Calculated properties

Task: estimate the PBEsol result for Cu2CdO4 [I41/a, No. 88].
Answer: polycrystalline shear modulus in the Voigt-Reuss-Hill approximation 52.55 GPa, Hill-averaged Young's modulus 140.5 GPa, C11 193.1 GPa and C12 96.15 GPa

Task: estimate the PBEsol result for the (010) facet of CaRh2B2 [Fddd, No. 70] (4.6 Å thick layer).
Answer: theoretical band gap 0.00 eV

Task: estimate the PBEsol result for a Re_W center in WMo2Cr [P4mm, No. 99] (1 of 8 replaced).
Answer: mean density of states in a window of roughly ±0.4 eV centred on E_F 0.715 states/eV per atom

Q: What does SevenNet-0+D3(BJ) (machine-learned potential) give for HgO [C2/c]?
A: The cell volume per atom is 16.7 Å³ per atom.
In the lab, HgO (Imm2) shows a volume of 16.13 Å³/atom (diffraction).

Q: What does HSE06 give for Mn2BiTe [P-6m2, No. 187]?
A: The max. atomic spin moment m_s is 4.210 Bohr magnetons.

Task: estimate the SevenNet-l3i5 (machine-learned potential) result for the (11-20) facet of GdPtP [P-6m2, No. 187] (8.2 Å thick layer).
Answer: surface energy 1.17 J/m^2

Q: What does optPBE-vdW give for Mn6Fe2Co3Ge [Amm2, No. 38]?
A: The theoretical band gap is 0.00 eV.

Task: estimate the PET-OMAD-S (machine-learned potential) result for Ga3BP4 [Pmm2, No. 25].
Answer: incompressibility 93 GPa